First-principles data

According to DFT-PBEsol, Ta2Se5 (#12) has a heat of formation of -0.34 eV atom⁻¹.
According to DFT (r2SCAN), Ca2Nb2O7 (C2/m) has a heat of formation of -3.17 eV atom⁻¹. In the lab, Ca2Nb2O7 (P21) shows a formation enthalpy of -3346 kJ/mol, or -3.153 eV/atom (298.15 K).
At the DFT (LDA) level, NbVMo2 (#123) shows a mean atomic volume of 14.9 Å³ per atom.
At the DFT (r2SCAN) level, W2Mo2Si7Ge (#107) shows a mean atomic volume of 13.6 Å³ per atom.
At the hybrid DFT (HSE06) level, Lu2CuAl3 (#156) shows a mean atomic volume of 19.7 Å³ per atom.
At the r²SCAN+rVV10 level, Sn2In2Te5 (#164) shows a density of 6.451 g/cm^3, a mean nearest-neighbor separation of 3.010 Å, a length of lattice vector a of 4.344 Å, a lattice parameter c of 17.40 Å and an avg. NN distance at the In site (6 neighbors) of 3.041 Å.
According to hybrid DFT (HSE06), A15 Nb3Au (under biaxial strain of +0.5% in the (110) plane) has a lowest zone-center optical phonon frequency (negative if imaginary) of 68.33 cm^-1.
According to DFT (r2SCAN), LaPd2B2C (#139) has a ρλ product along [001] of 18.95 10⁻¹⁶ Ω m².
At the LDA+SOC level, SiSn (#166) shows a calculated minimum direct band gap of 0.183 eV.
At the DFT (r2SCAN) level, PbHg3ZnS5 (#160) (constrained to the CdHg3ZnS5 lattice) (remark: without LO-TO splitting) shows a highest optical phonon frequency at Γ of 351 cm^-1.
At the DFT (LDA) level, MnPb2 (#140) (+1.5% [110]/[001] shear strain) shows a magnetic moment per atom of 0.00 μ_B/atom.
At the DFT (r2SCAN) level, Pt2CuAl (#47) shows a heat of formation of -0.74 eV atom⁻¹.
According to hybrid DFT (HSE06), BaSrZrPdO6 (#216) has a Debye temperature from elastic constants of 552.4 K.
According to SG4, LaNi4Ga (#65) has a mean atomic volume of 14.3 Å³ per atom.
According to evGW0@r²SCAN, HfZr3SSe7 (#156) has a calculated minimum direct band gap of 1.897 eV.
According to hybrid DFT (HSE06), Ga2B4As3Sb3 (#156) (+2% (0001) biaxial strain, out-of-plane dimension fixed) has a calculated minimum direct band gap of 0.714 eV, a strain energy Es of 10.89 meV/atom and an average in-plane stress (tensile positive) of 4.445 GPa.
According to DFT-PBEsol, orthorhombic tridymite (SiO2) (C2221) (-1% biaxial strain in the (100) plane) (remark: without LO-TO splitting) has a highest optical phonon frequency at Γ of 1240 cm^-1. In experiments on unstrained SiO2 (P42/mnm), the highest zone-centre phonon is 966.2 cm⁻¹ (Raman).
According to DFT (r2SCAN), SrLi2SiTe4 (I-42m) (+2.4% biaxial strain in the (001) plane, other dimensions held) has a calculated electronic band gap of 1.05 eV.
At the DFT (r2SCAN) level, Mg2Cd3S5 (#166) shows a heat of formation of -1.11 eV atom⁻¹.
At the DFT-PBEsol level, Mg3Al (#225) shows an electronic DOS in a window of about ±0.2 eV centered on the Fermi energy of 0.392 states/eV per atom and an average vF of 11.41 10⁵ m/s.
According to DFT (r2SCAN), HfAuCu4 (#216) (under biaxial strain of +2% in the (001) plane) has an electronic DOS in a window of about ±0.2 eV centered on the Fermi energy of 0.498 states/eV per atom, a strain energy Es of 9.009 meV/atom and an average in-plane stress (tensile positive) of 5.072 GPa.
At the DFT-PBEsol level, Pb2Si3 (#166) shows a c33 of 100.1 GPa, a c44 of 24.65 GPa, a Poisson's ratio (Hill) of 0.275, a longitudinal acoustic velocity (polycrystalline average) of 3.844 km/s, a polycrystalline transverse sound velocity of 2.143 km/s and a Debye temperature from elastic constants of 235.6 K.
At the MACE-MPA-0 (machine-learned potential) level, lithium indium oxide (LiInO2) (#122) shows an incompressibility of 61 GPa.
According to DFT (LDA), MoSiC2 (#160) (remark: doubtful: it includes the strain energy of another functional's geometry) has a heat of formation of 0.30 eV atom⁻¹.
According to DFT-PBEsol, CuSn4 (#68) (uniaxial strain ε = +2% along [010]) has a mean atomic volume of 23.6 Å³ per atom.
At the WC level, cubic perovskite BaMoO3 (uniaxial strain ε = +1% along [001]) shows an electronic DOS in a window of about ±0.2 eV centered on the Fermi energy of 0.371 states/eV per atom, a strain energy Es of 0.820 meV/atom and a uniaxial stress (+ tensile, − compressive) of 2.289 GPa.
According to SevenNet-l3i5 (machine-learned potential), RbCd2BO3BrCl (R3) has a polycrystalline transverse sound velocity of 1.609 km/s and a Debye temperature from elastic constants of 176.7 K.
At the DFT-PBEsol level, RbBrCl2 (#166) (remark: without LO-TO splitting) shows a highest optical phonon frequency at Γ of 276 cm^-1.
At the DFT-PBEsol level, Hf2ZrNbN4 (Pmmm) shows a Debye temperature from elastic constants of 564.9 K.
At the PBEsol+SOC level, MnNiIrPt (#47) (constrained to the VNiIrPt lattice) shows an electronic DOS in a window of about ±0.2 eV centered on the Fermi energy of 1.106 states/eV per atom, a highest spin magnetic moment among all atomic sites of 3.077 μ_B and a largest absolute orbital contribution to an atom's magnetic moment of 0.125 μ_B.
At the mBEEF level, rhombohedral perovskite LaCuO3 shows a mean atomic volume of 11.6 Å³ per atom. As measured, LaCuO3 (R-3c) has a volume of 11.54 Å³/atom (diffraction).
At the DFT (r2SCAN) level, IrPd2NiGe2 (#115) shows a ρλ product along [001] of 21.15 10⁻¹⁶ Ω m².